DFT (PBE) run on cubic B₆Ba (space group Pm3̄m, no. 221) finished: longitudinal sound speed in the polycrystalline material = 8.587 km s⁻¹, transverse sound velocity vt of the polycrystalline aggregate = 5.490 km s⁻¹, θD^el = 805.0 K; vs lab value: Debye temperature = 824 K
DFT-LDA run on β-HgS (space group F4̄3m, no. 216) finished: longitudinal sound speed in the polycrystalline material = 3.372 km s⁻¹, transverse sound velocity vt of the polycrystalline aggregate = 1.442 km s⁻¹, θD^el = 166.3 K; vs lab value: HgS (cinnabar, P3121): longitudinal speed of sound = 2.4 km/s, transverse speed of sound = 1.27 km/s; HgS (phase not stated): Debye temperature = 152 K (calorimetric, extrapolated to 0 K)
PET-OMat-S (machine-learned potential) run on fcc H₂Sc finished: longitudinal sound speed in the polycrystalline material = 7.430 km s⁻¹, transverse sound velocity vt of the polycrystalline aggregate = 4.095 km s⁻¹, θD^el = 650.5 K
DFT (PBEsol) run on orthorhombic HfO₈Sn₃ (space group Immm, no. 71) finished: longitudinal sound speed in the polycrystalline material = 6.550 km s⁻¹, transverse sound velocity vt of the polycrystalline aggregate = 3.486 km s⁻¹, θD^el = 502.6 K
PET-OMAD-S (machine-learned potential) run on rock-salt LiCl (space group Fm-3m) finished: longitudinal sound speed in the polycrystalline material = 5.483 km s⁻¹, transverse sound velocity vt of the polycrystalline aggregate = 3.283 km s⁻¹, θD^el = 427.1 K; vs lab value: longitudinal speed of sound = 5.26 km/s (298 K), transverse speed of sound = 3.046 km/s (rock salt, 295 K, Hill average of single-crystal constants, ultrasonic pulse), Debye temperature = 422 K (calorimetric, low-temperature limit)
DFT (PBEsol) run on cubic Ni₃Pb (space group Pm3̄m, no. 221) finished: longitudinal sound speed in the polycrystalline material = 4.686 km s⁻¹, transverse sound velocity vt of the polycrystalline aggregate = 2.448 km s⁻¹, θD^el = 345.1 K
DFT (PBEsol) run on GeSiC2 (space group P-4m2), -0.5% uniaxial strain along [001] finished: longitudinal sound speed in the polycrystalline material = 9.575 km s⁻¹, transverse sound velocity vt of the polycrystalline aggregate = 5.982 km s⁻¹, θD^el = 880.8 K
DFT (PBEsol) run on cubic ordered Rb₀.₇₅K₀.₂₅H (space group Pm3̄m, no. 221) finished: longitudinal sound speed in the polycrystalline material = 3.222 km s⁻¹, transverse sound velocity vt of the polycrystalline aggregate = 1.961 km s⁻¹, θD^el = 220.2 K
PET-OMAD-S (machine-learned potential) run on A15 SiV₃ (space group Pm3̄n, no. 223) finished: longitudinal sound speed in the polycrystalline material = 7.109 km s⁻¹, transverse sound velocity vt of the polycrystalline aggregate = 3.787 km s⁻¹, θD^el = 542.5 K; vs lab value: longitudinal speed of sound = 7.116 km/s (ultrasonic), transverse speed of sound = 3.82 km/s (by ultrasound), Debye temperature = 410 K (A15, single crystal, calorimetric, nonirradiated)
MACE-MPA-0 (machine-learned potential) run on CsCl-type GaRu finished: longitudinal sound speed in the polycrystalline material = 5.494 km s⁻¹, transverse sound velocity vt of the polycrystalline aggregate = 2.934 km s⁻¹, θD^el = 404.6 K
PET-OMAD-S (machine-learned potential) run on cubic Al₂CoCu (space group Fm3̄m, no. 225) finished: longitudinal sound speed in the polycrystalline material = 6.132 km s⁻¹, transverse sound velocity vt of the polycrystalline aggregate = 3.058 km s⁻¹, θD^el = 446.4 K
PET-OMAD-S (machine-learned potential) run on antiperovskite CInSc₃ (space group Pm3̄m, no. 221) finished: longitudinal sound speed in the polycrystalline material = 6.586 km s⁻¹, transverse sound velocity vt of the polycrystalline aggregate = 4.108 km s⁻¹, θD^el = 511.8 K
DFT (PBEsol) run on rock-salt FK finished: longitudinal sound speed in the polycrystalline material = 4.749 km s⁻¹, transverse sound velocity vt of the polycrystalline aggregate = 2.659 km s⁻¹, θD^el = 331.9 K; vs lab value: longitudinal speed of sound = 4.651 km/s (rock salt, 298 K, Hill average of single-crystal constants, ultrasonic pulse), transverse speed of sound = 2.571 km/s (rock salt, 295 K, Hill average of single-crystal constants, ultrasonic pulse), Debye temperature = 336 K (calorimetric, low-temperature limit)
DFT (PBEsol) run on cubic NbW (space group Pm3̄m, no. 221) finished: longitudinal sound speed in the polycrystalline material = 5.118 km s⁻¹, transverse sound velocity vt of the polycrystalline aggregate = 2.476 km s⁻¹, θD^el = 325.6 K
PET-OMAD-S (machine-learned potential) run on half-Heusler IrSbTi (space group F4̄3m, no. 216) finished: longitudinal sound speed in the polycrystalline material = 4.762 km s⁻¹, transverse sound velocity vt of the polycrystalline aggregate = 2.072 km s⁻¹, θD^el = 260.7 K
PET-OMAD-S (machine-learned potential) run on L21 Cu₂InZr finished: longitudinal sound speed in the polycrystalline material = 4.580 km s⁻¹, transverse sound velocity vt of the polycrystalline aggregate = 2.320 km s⁻¹, θD^el = 307.5 K
DFT (PBEsol) run on cubic Pb₃Y (space group Pm3̄m, no. 221) finished: longitudinal sound speed in the polycrystalline material = 2.634 km s⁻¹, transverse sound velocity vt of the polycrystalline aggregate = 1.099 km s⁻¹, θD^el = 122.2 K
DFT (PBEsol) run on rock-salt SeSr finished: longitudinal sound speed in the polycrystalline material = 4.264 km s⁻¹, transverse sound velocity vt of the polycrystalline aggregate = 2.508 km s⁻¹, θD^el = 267.2 K
DFT (PBEsol) run on cubic ordered Hf₀.₇₅Zr₀.₂₅C (space group Pm3̄m, no. 221) finished: longitudinal sound speed in the polycrystalline material = 6.639 km s⁻¹, transverse sound velocity vt of the polycrystalline aggregate = 4.060 km s⁻¹, θD^el = 577.6 K
DFT (PBEsol) run on rhombohedral ordered ZnS₀.₅Te₀.₅ (space group R3m, no. 160), uniaxially strained by -1% along [0001] finished: longitudinal sound speed in the polycrystalline material = 4.365 km s⁻¹, transverse sound velocity vt of the polycrystalline aggregate = 2.301 km s⁻¹, θD^el = 268.1 K
PET-OMAD-S (machine-learned potential) run on face-centered cubic Al, 3 GPa finished: longitudinal sound speed in the polycrystalline material = 7.162 km s⁻¹, transverse sound velocity vt of the polycrystalline aggregate = 3.834 km s⁻¹, θD^el = 510.3 K; vs lab value: Al (Fm-3m) at ambient pressure: longitudinal speed of sound = 6.42 km/s (polycrystal, 295 K), transverse speed of sound = 3.13 km/s; Al (fcc, Fm-3m) at ambient pressure: Debye temperature = 428 K
DFT (PBEsol) run on LiAgCl2 (space group P4/mmm) finished: longitudinal sound speed in the polycrystalline material = 3.976 km s⁻¹, transverse sound velocity vt of the polycrystalline aggregate = 1.798 km s⁻¹, θD^el = 226.0 K
DFT (PBEsol) run on B3 AlP finished: longitudinal sound speed in the polycrystalline material = 7.933 km s⁻¹, transverse sound velocity vt of the polycrystalline aggregate = 4.419 km s⁻¹, θD^el = 535.9 K; vs lab value: Debye temperature = 687 K (300 K)
DFT (PBEsol) run on rhombohedral Al₃Ba₃Ge₂H₃Si (space group R3, no. 146) finished: longitudinal sound speed in the polycrystalline material = 4.842 km s⁻¹, transverse sound velocity vt of the polycrystalline aggregate = 2.998 km s⁻¹, θD^el = 359.4 K
PET-OMAD-S (machine-learned potential) run on villiaumite (FNa) finished: longitudinal sound speed in the polycrystalline material = 5.621 km s⁻¹, transverse sound velocity vt of the polycrystalline aggregate = 3.356 km s⁻¹, θD^el = 475.9 K; vs lab value: longitudinal speed of sound = 5.663 km/s (NaCl structure, polycrystal, derived from elastic constants and density, VRH average), transverse speed of sound = 3.33 km/s (cubic, single crystal, 298 K), Debye temperature = 492 K (NaCl structure, from elastic constants, near 0 K)
SevenNet-l3i5 (machine-learned potential) run on fcc Cu finished: longitudinal sound speed in the polycrystalline material = 4.833 km s⁻¹, transverse sound velocity vt of the polycrystalline aggregate = 2.121 km s⁻¹, θD^el = 313.2 K; vs lab value: longitudinal speed of sound = 4.7 km/s (polycrystal, 293 K), transverse speed of sound = 2320 m/s (A1 (fcc)), Debye temperature = 343 K (calorimetric, low temperature)
DFT (PBEsol) run on tetragonal Ru₂SiTi (space group P4/mmm, no. 123) finished: longitudinal sound speed in the polycrystalline material = 7.123 km s⁻¹, transverse sound velocity vt of the polycrystalline aggregate = 3.956 km s⁻¹, θD^el = 556.8 K
PET-OMat-S (machine-learned potential) run on rock-salt InN (space group Fm-3m) finished: longitudinal sound speed in the polycrystalline material = 5.758 km s⁻¹, transverse sound velocity vt of the polycrystalline aggregate = 3.327 km s⁻¹, θD^el = 466.5 K; vs lab value: InN (P63mc): Debye temperature = 660 K (calorimetric, fit over narrow temperature range, heat capacity Debye fit)
GFN1-xTB (tight binding) run on marshite (CuI) finished: longitudinal sound speed in the polycrystalline material = 3.773 km s⁻¹, transverse sound velocity vt of the polycrystalline aggregate = 1.786 km s⁻¹, θD^el = 193.2 K; vs lab value: longitudinal speed of sound = 2.797 km/s (zincblende, single crystal, 300 K, Hill average of single-crystal constants, ultrasonic pulse), Debye temperature = 181 K (zincblende)
DFT (PBEsol) run on zinc-blende AlAs (space group F4̄3m, no. 216) finished: longitudinal sound speed in the polycrystalline material = 5.821 km s⁻¹, transverse sound velocity vt of the polycrystalline aggregate = 3.271 km s⁻¹, θD^el = 381.4 K; vs lab value: longitudinal speed of sound = 5.7 km/s (approximate, derived from GaAs/AlAs superlattice line frequencies with elastic model, along growth axis, Raman folded acoustic phonons), Debye temperature = 417 K (cubic, 300 K)
DFT (PBEsol) run on rhombohedral B₆Hf₂Y (space group R3̄m, no. 166) finished: longitudinal sound speed in the polycrystalline material = 7.655 km s⁻¹, transverse sound velocity vt of the polycrystalline aggregate = 4.983 km s⁻¹, θD^el = 746.3 K
DFT-LDA run on B1 BaSe finished: longitudinal sound speed in the polycrystalline material = 3.828 km s⁻¹, transverse sound velocity vt of the polycrystalline aggregate = 2.152 km s⁻¹, θD^el = 219.6 K